Calculated properties

Experiment gives GdPdAl (Pnma) a = 6.967, b = 4.448, c = 7.759 Å (295 K, XRD, on the paper's own axes). DFT-PBEsol gives GdPdAl (Pnma) an a-axis length of 6.911 angstrom, a length of lattice vector b of 4.405 angstrom, a length of lattice vector c of 7.735 angstrom, a ρ_calc of 8.198 g cm⁻³ and a mean nearest-neighbor separation of 2.666 angstrom.

Experiment gives CdSe0.8Te0.2 (alloy, P63mc) a band gap of 1.56 eV (film, optical absorption). hybrid DFT (HSE06) gives Cd5Se4Te (R3m) a computed smallest direct gap of 0.908 eV.

AM05 gives NaCu7O4 (C2/m) a computed smallest direct gap of 0.844 eV.

Experimentally, BaTiO3 (phase not stated) has an electron mass of 10 m_e (smallest effective mass, slightly oxygen-deficient). AK13 gives barium titanate (BaTiO3) (I4/m) (remark: doubtful) an average electron effective mass of 2.44 m0.

rev-vdW-DF2 gives HfZr2Se3Te2S (Cm) a volume per atom of 26.9 Å^3/atom.

DFT (r2SCAN) predicts that Zr8Ir5RhNi2 (Cm) has an E_form of -0.83 eV atom⁻¹.

MS2 gives Cs2PbHgCl6 (Fm-3m) (uniaxial [111] strain of -3.6%) a computed band gap of 1.44 eV.

DFT-PBEsol predicts that GaAl4AsSb4 (Imm2) (at a pressure of 4 GPa) has an average electron effective mass of 0.13 m0.